Computed values

Experimentally, unstrained MnTe (NiAs type, P63/mmc) has an ordered moment of 5 μB (for Mn). With DFT (PBE), we obtain for MnTe in Fm-3m (+0.5% biaxial strain in the (111) plane) (remark: not the ground state) a DOS at EF of 0.741 states/eV per atom, a Fermi velocity averaged over the Fermi surface of 5.217 10⁵ m/s, an electron spin polarization in an energy window around EF of -34.54 %, a highest spin magnetic moment among all atomic sites of 4.017 μB and an average in-plane stress (tensile positive) of 0.429 GPa.
With DFT (PBE), we obtain for orthorhombic Ni2Ge a density of states within about 0.4 eV of the Fermi energy of 0.491 states/eV per atom.
With r2SCAN meta-GGA, we obtain for SnSi5C6 in Cm (-3.6% biaxial strain in the (001) plane) a largest Sn–ligand distance in the first coordination shell of 2.110 Å and a lattice strain Δd/d0 of the (001) planes of 1.705 %.
With HSE06@PBE, we obtain for KBiHf2O6 in Pmm2 (at 10 GPa) a computed band gap of 5.1 eV.
With DFT (PBEsol), we obtain for TiTaCo6 in P4/mmm (-3% uniaxial strain along [100]) an average volume per atom of 11 A^3/atom.
With DFT (PBEsol), we obtain for Ca2TiNbO6 in P4/mmm an E_form of -3.0 eV per atom.
When unstrained ZnF2 (P42/mnm) is measured, the volume is 11.55 Å³/atom (diffraction). Calculations on rutile ZnF2 in P42/mnm (-1.5% uniaxial strain along [001]) with DFT (PBE) yield an average volume per atom of 12 A^3/atom.
Calculations on Sr2NbTiO6 in P4/mmm with SevenNet-l3i5 (machine-learned potential) yield an isotropic shear modulus μ (Hill approximation) of 81.06 GPa, a Young's modulus E in the Hill approximation of 208.6 GPa, an elastic constant C11 of 308.7 GPa, an elastic constant C12 of 95.09 GPa, an elastic constant C13 of 91.64 GPa and an elastic constant C33 of 294.2 GPa.